DFT results

crystal; symmetry; functional; volume [Å³/atom]; experimental value
CdIn2O4; P-42m; hybrid DFT (HSE06); 17.5; CdIn2O4 (Fd-3m): volume = 13.75 Å³/atom (diffraction)
Zr2PbGeS6Se2; Cm; r2SCAN+D3(BJ); 23.7; -